| Crystal | Symmetry | Theory | Mean atomic volume [Å³/atom] | experimental value |
|---|---|---|---|---|
| monoclinic Tl₄BS₃I | Cc | r²SCAN | 31.1 | - |
| LiMgCuSi2 | I-4m2 | r²SCAN | 15.4 | - |
| rhombohedral Tl₃SeCl | R3c | r2SCAN+rVV10 | 33.6 | - |
| TiO(OH)2 | Amm2 | r2SCAN+D4 | 8.6 | - |
| CuAl2Te3I | Cm | r2SCAN+rVV10 | 30.5 | - |
| InTeI | Pnnm | HSE06+D3 | 36.0 | InTeI (P21/c): volume = 38.96 Å³/atom (diffraction) |
| orthorhombic CaAuIn₂ | Cmcm | r²SCAN | 23.6 | volume = 23.29 Å³/atom (diffraction) |
| 1T-platinum ditelluride | - | r2SCAN+D4 | 25.1 | volume = 24.43 Å³/atom (diffraction) |